Within N12, AgCo2GaTe4 (space group I-42m) (remark: not the ground state; doubtful) is found to have a V/N of 25.6 Å³ per atom.
Mo2SSe3 (space group P1) was studied in rev-vdW-DF2, where its V/N equals 20.6 Å³ per atom.
Ga2Ir4MoW (space group P4/mmm) was studied in DFT-PBEsol, where its V/N equals 14.2 Å³ per atom.
BaCu2Se2 (space group Pnma) (-1.5% biaxial strain in the (001) plane) was studied in DFT-PBEsol, where its V/N equals 20.4 Å³ per atom. In the lab, unstrained BaCu2Se2 (Pnma) shows a volume of 21.75 Å³/atom (diffraction).
Within DFT-PBEsol, SrWO4 (space group P2/c) (-1.5% uniaxial strain along [001]) is found to have a V/N of 13.8 Å³ per atom.
O5Pr2S2Zr2 (space group I4/mmm) (under biaxial strain of +3% in the (001) plane) was studied in PET-OMat-S (machine-learned potential), where its V/N equals 18.5 Å³ per atom.
Within DFT (LDA), GeS2Sn (space group R-3m) is found to have a V/N of 21.2 Å³ per atom.
PuRh3 (space group Pm-3m) (under biaxial strain of +3% in the (110) plane) was studied in rVV10, where its V/N equals 17.0 Å³ per atom. As measured, unstrained PuRh3 (Pm-3m) has a volume of 16.51 Å³/atom (diffraction).
Au3MoNi (space group C2/c) was studied in DFT-r2SCAN, where its V/N equals 15.7 Å³ per atom.
Within DFT-PBEsol, HfIrFeB2 (space group I-4m2) is found to have a V/N of 11.1 Å³ per atom.
Within DFT-r2SCAN, C6VZr5 (space group C2/m) (under biaxial strain of -0.75% in the (001) plane) is found to have a V/N of 12.3 Å³ per atom.
Mn3Sn (space group Pm-3n) was studied in DFT-r2SCAN (remark: not the ground state), where its V/N equals 16.9 Å³ per atom. Experiment gives Mn3Sn (P63/mmc) a volume of 15.77 Å³/atom (diffraction).
Within DFT-PBEsol, MnFe8Ni3 (space group Pmmm) (at 2.5 GPa) is found to have a V/N of 11.0 Å³ per atom.
GeMg2 (space group P4/nmm) was studied in LAK, where its V/N equals 20.5 Å³ per atom.
Hf4Ti2SiGe3 (space group Amm2) was studied in DFT-r2SCAN, where its V/N equals 17.7 Å³ per atom.
Cu2Lu2PbSe6Sr (space group Amm2) was studied in DFT-HSE06, where its V/N equals 23.8 Å³ per atom.